According to GW (G₀W₀@HSE06), CI4 (I-42m) has a calculated minimum vertical band gap of 3.462 eV and a median optical transition energy of 9.194 eV. At the hybrid DFT (HSE06) level, the tungsten molybdenum oxide W3MoO12 (I4mm) shows a calculated minimum vertical band gap of 1.466 eV and a median optical transition energy of 6.508 eV. At the TASK level, CH3F (P21/c) (at 2 GPa) (remark: doubtful: the cells may differ in a second way, such as a distortion that only some of them made, so their differences needn't come from the stated change) shows a calculated minimum vertical band gap of 9.371 eV. According to M06-2X, C14H12O8S4 (P-1) (+1.2% [100] uniaxial strain) has a calculated minimum vertical band gap of 4.037 eV. According to vdW-DF-C09, LiAs3O8 (C2/m) (+1.5% biaxial strain parallel to (001)) has a calculated minimum vertical band gap of 1.149 eV. According to DD-PBE0, the magnesium phosphide Mg3P2 (C2/m) (-1.6% biaxial strain parallel to (001)) has a calculated minimum vertical band gap of 2.501 eV. When unstrained Mg3P2 (Ia-3) is measured, the band gap is 1.6 eV (approximate value). According to hybrid DFT (HSE06), Cu2ZnGeS4 (P-42m) (cell parameters taken from Cu2ZnSnS4) has a calculated minimum vertical band gap of 1.206 eV. As measured, unstrained Cu2ZnGeS4 (Pmn21) has a smallest direct gap of 2.38 eV (300 K, electrolyte electroreflectance). According to ωB97X, SrHOBr (P63mc) has a calculated minimum vertical band gap of 10.14 eV. At the B1WC level, Hg3ZnS2Se2 (Cmm2) shows a calculated minimum vertical band gap of 0.560 eV and a median optical transition energy of 4.140 eV. According to hybrid DFT (HSE06), the scandium copper indium oxide Sc2CuInO5 (P3m1) (at 9 GPa) has a calculated minimum vertical band gap of 0.320 eV. At the B3LYP level, C4H16Cl6N2Pt (Immm) (-2.4% [100] uniaxial strain) shows a calculated minimum vertical band gap of 3.881 eV. At the BEEF-vdW level, InGa6P3As4 (R3m) (+3% biaxial strain parallel to (0001)) shows a calculated minimum vertical band gap of 0.387 eV. At the r2SCAN+D3(BJ) level, the lanthanum aluminum sulfide LaAlS3 (Pm-3m) shows a calculated minimum vertical band gap of 0.928 eV. According to DFT-PBEsol, Cs2CdClI3 (Immm) has a calculated minimum vertical band gap of 2.139 eV. According to DD-RSH-CAM, C10Br8N2 (P21/c) (at 1 GPa) has a calculated minimum vertical band gap of 4.574 eV. According to CAM-B3LYP, C6H16ClN (P31c) (at 1 GPa) has a calculated minimum vertical band gap of 10.75 eV. At the hybrid DFT (HSE06) level, Cd2AlNS2 (Cmc21) (on the lattice of Zn2AlNS2) shows a calculated minimum vertical band gap of 3.214 eV and a hole conductivity effective mass (directional harmonic mean) of 0.568 m0. At the DFT (r2SCAN) level, Sc6WO12 (R-3) (-2.4% biaxial strain in the (0001) plane) shows a calculated minimum vertical band gap of 3.732 eV. According to GW (G₀W₀@PBEsol), SrAu2O2 (I41/amd) has a calculated minimum vertical band gap of 2.093 eV. According to r2SCAN0, Cd5OTe4 (I-4m2) (at 2 GPa) has a calculated minimum vertical band gap of 2.321 eV. According to r2SCAN+D3(BJ), C5FeO5 (C2/c) (at 6 GPa) has a calculated minimum vertical band gap of 3.697 eV. According to N12-SX, AgNCO (Cmcm) (at 2 GPa) has a calculated minimum vertical band gap of 3.206 eV. At the hybrid DFT (HSE06) level, the scandium indium lead chloride ScInPbCl6 (P312) shows a calculated minimum vertical band gap of 4.417 eV. At the hybrid DFT (HSE06) level, Ca4Sn2S3O5 (Pm) (+1% biaxial strain parallel to (001)) shows a calculated minimum vertical band gap of 1.884 eV, an energy relative to the unstrained structure of 1.672 meV/atom and a mean in-plane stress σ∥ (positive = tensile) of 1.500 GPa.